Computed values

Calculations on cubic lanthanum oxide in Ia-3 ((111) in-plane biaxial strain of +2.4%, no out-of-plane cell relaxation) with GGA-PBEsol (remark: without LO-TO splitting) yield a highest optical phonon frequency at Γ of 481 cm^-1. Experiment gives unstrained La2O3 (P-3m1) a highest zone-centre phonon of 408 cm⁻¹ (single crystal, Raman spectroscopy).
With PBE0@PBE, we obtain for BeZn3S4 in P3m1 a calculated lowest direct bandgap of 4.650 eV.
With r²SCAN, we obtain for cubic tungsten trioxide (uniaxially strained by -3% along [110], zero transverse strain) an energy relative to the unstrained structure of 18.11 meV per atom and a σ (uniaxial, tension positive) of -13.84 GPa.
With PBE+D3, we obtain for 1T-tin diselenide in P-3m1 (uniaxial [11-20] strain of +1%) an energy relative to the unstrained structure of 0.714 meV per atom and a σ (uniaxial, tension positive) of 0.845 GPa.